Calculated properties

BaSmPt₄ (space group F-43m, No. 216) by optPBE-vdW → volume 21 Å3/atom
Er₂Pt₂In (space group P4/mbm, No. 127) by r2SCAN meta-GGA → volume 22 Å3/atom
ZrPtGe (space group Pnma, No. 62), -1% biaxial strain in the (001) plane by PET-OMat-S (machine-learned potential) → volume 17 Å3/atom; vs measured: unstrained ZrPtGe (Pnma): volume 16.91 Å³/atom (295 K, diffraction)
Fe₄CoIn₂ (space group R-3m, No. 166), -0.75% uniaxial strain along [0001] by GGA-PBEsol → volume 13 Å3/atom
hexagonal WC (space group P-6m2), +2.4% uniaxial strain along [1-100] by GGA-PBEsol → volume 10 Å3/atom; vs measured: unstrained WC (P-6m2): volume 10.38 Å³/atom (diffraction)
SbSe₂ (space group C2/m, No. 12), +3% biaxial strain in the (001) plane by PET-OMat-S+D3(BJ) (machine-learned potential) → volume 28 Å3/atom
V₂Cr₃Ru (space group R-3m, No. 166) by MS0 → volume 13 Å3/atom
Ti2Rh2Co2ZnAl (space group P-4m2), P-4m2 order with 100% unlike pairs by SevenNet-l3i5 (machine-learned potential) → volume 13 Å3/atom
RbCoBiCl₆ (space group P312, No. 149), spins alternating (10-11) planes by r2SCAN meta-GGA → volume 32 Å3/atom
HfV₂C₂ (space group Immm, No. 71) by MS-B86bl → volume 12 Å3/atom
TiSn₃SSe₇ (space group P3m1, No. 156) by PET-MAD-S 1.6+D3(BJ) (machine-learned potential) → volume 25 Å3/atom
Ti₂PtS₆ (space group P-3m1, No. 164) by rev-vdW-DF2 → volume 19 Å3/atom
Sn2Te3 (space group R-3m) by rVV10 → volume 34 Å3/atom
CoPtFe6 (space group P-6m2) by EAM (force field) (remark: not the ground state) → volume 12 Å3/atom
Cs₃NbO₄ (space group Imm2, No. 44), -0.75% biaxial strain in the (001) plane by r2SCAN meta-GGA → volume 26 Å3/atom
K₂NaLaF₆ (space group I4/m, No. 87), +1.5% biaxial strain in the (001) plane by HSE06 hybrid DFT → volume 19 Å3/atom